Simulation summary

At the rev-vdW-DF2 level, V2C (Pbcn) shows a mean atomic volume of 10.8 Å3/atom. In experiments on it, the volume is 10.99 Å³/atom (diffraction).
At the r2SCAN level, an O atom (bonded to 3 In and 1 Zn at 1.96 to 2.36 Å) in amorphous indium gallium zinc oxide with an atomic ratio of In:Ga:Zn = 2:2:1 (quenched sample no. 7, free of defects) (remark: such values missed their lab check; a learned potential made the glass) shows an electric quadrupole coupling constant C_Q of the O-17 nucleus of -3.19 MHz and an EFG tensor asymmetry of 0.17.
According to PBEsol, a single Cu adatom on Ir_1ML/Cu(111) (pseudomorphic) (remark: the same calculation in r2SCAN+rVV10 missed its lab check on metal adatoms; probably depends on the cell's size; the added element's arrangement is assumed) has a ΔE_ads from the free atom (negative = exothermic) of -3.358 eV.
At the scalar-relativistic r2SCAN level, an isolated pair of neutral He and Os atoms (lowest electronic state found) shows an E_HOMO at R = 1.4 Å of -4.83 eV, an E_HOMO at R = 1.5 Å of -4.81 eV, an E_HOMO at R = 1.6 Å of -4.81 eV, an E_HOMO at R = 1.8 Å of -4.71 eV, an E_HOMO at R = 2 Å of -4.68 eV and an E_HOMO at R = 2.2 Å of -4.72 eV.